| crystal | symmetry | system | theory | volume per atom [A^3/atom] | lab value |
|---|---|---|---|---|---|
| vacancy-ordered double perovskite Cs2SnCl6 | - | - | DFT (PBE) | 34 | volume = 30.78 Å³/atom (diffraction) |
| HfPtGe2 | Pmn21 | +2% biaxial strain in the (001) plane | DFT (r2SCAN) | 18 | - |
| SiC | P63/mmc | - | DFT (LDA) | 14 | SiC (R3m): volume = 10.35 Å³/atom (diffraction) |
| EuBi3 | P4/mmm, No. 123 | ε_biax = +1.5% in the (001) plane | PET-OMat-S (machine-learned potential) | 32 | - |
| Cs2InSbBr6 | Fm-3m | - | PET-OMat-S (machine-learned potential) | 42 | - |
| HfPtS4 | P2/m, No. 10 | uniaxial strain ε = +3% along [100] | PET-MAD-S 1.6+D3(BJ) (machine-learned potential) | 21 | - |
| MgZnCd2F8 | Immm, No. 71 | - | DFT (PBEsol) | 13 | - |
| TiMn2 Laves phase | - | ε_biax = -2.25% in the (0001) plane | DFT (r2SCAN) | 12 | unstrained TiMn2 (P63/mmc): volume = 13.38 Å³/atom (diffraction) |
| MnTe | P63/mmc, No. 194 | ε_biax = +1.2% in the (0001) plane | DFT (LDA) | 18 | unstrained MnTe (Fm-3m): volume = 26.73 Å³/atom (diffraction) |
| B31 NiSi | - | - | DFT (r2SCAN) | 12 | volume = 12.09 Å³/atom (diffraction) |
| FeNi | R-3m, No. 166 | - | DFT (PBE) | 11 | FeNi (P4/mmm): volume = 11.49 Å³/atom (diffraction) |
| GaNbCGe | R3m, No. 160 | - | SevenNet-l3i5 (machine-learned potential) | 17 | - |
| MnFe2 | P-3m1, No. 164 | ε_biax = +0.75% in the (0001) plane | MEAM (force field) | 12 | - |
| RuCoPdSi6 | P3m1, No. 156 | - | PET-OMat-S (machine-learned potential) | 15 | - |
| CrMnCl6 | R3, No. 146 | - | rev-vdW-DF2 | 22 | - |
| InAl3N4 | Cm, No. 8 | uniaxial strain ε = +1.5% along [010] | PET-MAD-S 1.6 (machine-learned potential) | 12 | - |
| ZrTa2W3C6 | Cm, No. 8 | uniaxial strain ε = +1.6% along [010] | DFT (PBE) | 11 | - |
| Y2TaNbO8 | P-4m2 | - | DFT (PBEsol) | 15 | - |
| AuLi2Cl3 | Cmcm, No. 63 | - | DFT (PBEsol) | 18 | - |
| W2HfSi6 | C2/m | - | DFT (PBEsol) | 14 | - |
| PbGeI4 | C2/m, No. 12 | - | DFT (PBE) | 39 | - |
| InAl3O6 | Cm | - | DFT (PBE) | 11 | - |
| TaTi2VO8 | Pmmm | - | DFT (r2SCAN) | 11 | - |
| GaAl4Sb5 | Imm2, No. 44 | - | DFT (PBEsol) | 29 | - |